Calculated properties

compound & symmetry & case & theory & result & measured \\
\hline
GaAlCl4 & P21/c & (101) surface & r²SCAN & specific surface energy 0.06 J m-2 & - \\
c-boron phosphide & - & - & r2SCAN+rVV10 & volume 11.6 A^3/atom & volume 11.68 Å³/atom (diffraction) \\